DFT results

cotunnite (PbCl2), +1.6% [100] uniaxial strain, lateral dimensions fixed
functional: HSE06@PBE
computed smallest direct gap: 4.997 eV
lab value: unstrained PbCl2 (orthorhombic, Pnma): band gap 4.88 eV (298 K)

Al2Sc5N7 (R-3m, rhombohedral)
functional: PET-OMat-S (machine-learned potential)
bulk modulus: 202 GPa

Cu2SrO2 (I41/amd, tetragonal), (110) biaxial strain, ε = +1%
functional: DFT-r2SCAN
computed band gap: 2.06 eV
lab value: unstrained Cu2SrO2 (tetragonal, I41/amd): band gap 3.3 eV (direct)

WMoS2Se2 (P-6m2, hexagonal), +1.5% biaxial strain parallel to (0001), zero out-of-plane strain
functional: PBE+D3(BJ)
mean distance to the nearest neighbour: 2.478 Å
shortest distance from Mo to its first shell of neighbours: 2.524 Å
longest distance from Mo to its first shell of neighbours: 2.524 Å

Pb2MgMoO6 (I4/m), -3% biaxial strain in the (001) plane
functional: DFT (LDA)
computed smallest direct gap: 1.995 eV

SnGeSi2O8 (Imm2), +2% biaxial strain in the (010) plane
functional: DFT-PBEsol
lattice constant a: 6.288 Å
lattice constant b: 6.276 Å
lattice constant c: 5.863 Å
density: 5.390 g/cm³
mean distance to the nearest neighbour: 1.826 Å
shortest distance from O to its first shell of neighbours: 1.775 Å

TaCd3 (Pm-3m)
functional: DFT-PBEsol
density: 11.46 g/cm³
mean distance to the nearest neighbour: 2.983 Å
lattice constant a: 4.218 Å
mean distance from the Ta site to its 12 nearest neighbours: 2.983 Å

Ag2AuSn (P3m1)
functional: DFT (LDA)
energy of formation: 0.08 eV/atom

Li4Cd2CS2 (P4/mmm), at 1.5 GPa
functional: DFT-PBEsol
computed band gap: 0.00 eV

Cu2SrN2 (P2/m, monoclinic)
functional: DFT-PBE
volume: 14.3 Å³/atom

SnTeO5 (Pnma, orthorhombic)
functional: MACE-MPA-0 (machine-learned potential)
lowest optical phonon at the zone centre (negative if imaginary): -117.2 cm⁻¹

LiAsF6 (R-3), +0.8% biaxial strain in the (0001) plane
functional: DFT-r2SCAN
remark: doubtful: the pseudopotential, basis or grid may have caused an error
density: 3.574 g/cm³

Hg2SSe (R3m, rhombohedral)
functional: DFT-PBEsol
remark: doubtful
energy of formation: -0.18 eV/atom

WTi (R3, rhombohedral)
functional: DFT-PBEsol
density of states within about 0.2 eV of the Fermi level: 0.945 states/eV per atom

Pt7Si4 (Imm2, orthorhombic)
functional: DFT-r2SCAN
density of states within about 0.4 eV of the Fermi level: 0.296 states/eV per atom

ZnCaSi2O6 clinopyroxene
functional: DFT-PBEsol
remark: without LO-TO splitting
top optical phonon: 1023 cm-1

Ni2CaO3 (Immm, orthorhombic)
functional: PBE+U
largest spin moment on one atom: 1.760 μB

Si5GeN8 (Pm)
functional: DFT-PBE
mean electron mass: 0.46 m_e

delta-TiH2 (Fm-3m)
functional: PW91
computed band gap: 0.00 eV
lab value: band gap 0 eV (metallic, no gap)

Sn2Cu3Ni3 (R3m, rhombohedral)
functional: DFT-PBEsol
lattice constant a: 4.192 Å
lattice constant c: 20.60 Å
density: 9.595 g/cm³
mean distance to the nearest neighbour: 2.557 Å
shortest distance from Ni to its first shell of neighbours: 2.550 Å
longest distance from Ni to its first shell of neighbours: 2.596 Å

Mn3CoNi4 (Cmmm), -1.6% biaxial strain in the (001) plane
functional: MEAM (force field)
remark: doubtful: it relaxed to a cell whose proportions differ from the given one's by over 8%
energy relative to the unstrained cell: 5.571 meV/atom
mean in-plane stress, positive in tension: -4.909 GPa

In3Ru (P42/mnm, tetragonal), uniaxially strained by +3% along [001]
functional: DFT-r2SCAN
computed smallest direct gap: 0.793 eV

NbHfO4 (P-4m2, tetragonal), under 1.5 GPa
functional: DFT-PBE
density of states within about 0.2 eV of the Fermi level: 0.663 states/eV per atom

Zn2Cd2MgS5 (R3m, rhombohedral)
functional: optB88-vdW
mean electron mass: 0.16 m_e